Calculated properties

Crystal	Symmetry	Theory	Enthalpy of formation [eV atom⁻¹]	experimental value
cubic AuGa2	#225	DFT (PBEsol)	-0.2	-
hexagonal ZrCl3 (zirconium trichloride)	#193	HSE06 hybrid DFT	-2.0	ZrCl3 (phase not stated): formation enthalpy -178.6 kcal/mol (298 K)
orthorhombic LaNi	#63	r²SCAN+D3	-0.3	formation enthalpy -49.6 kJ/mol (298 K, high temperature calorimetry)
cubic cobalt diselenide	#205	r²SCAN+D3	-0.4	formation enthalpy -92.5 kJ/mol (298.15 K, from cell measurements at 343 to 431 K, electrochemical cell)
Sr2CuO2Cl2	I4/mmm	r²SCANh	-2.4	-
brown phase BaNd2CuO5	-	r²SCANh	-2.9	-
CsCl-type LaAg	Pm-3m	PET-MAD (a learned potential that was trained on r²SCAN), at its own relaxed structure and not DFT's	-0.3	-
hexagonal PbTaSe2	#187	vdW-DF2	-0.6	-
C14 HfMn2	#194	RPBE	-0.2	formation enthalpy -61 kJ/mol (give or take 0.021, by direct synthesis calorimetry)
zircon terbium vanadate	-	r²SCAN0	-3.3	-
tetragonal strontium dicarbide	-	r2SCAN meta-GGA	-0.1	formation enthalpy -18 kcal/mol (298 K)
NaCl-type ytterbium monosulfide	-	MS2	-2.3	formation enthalpy -97.9 kcal/mol (298 K)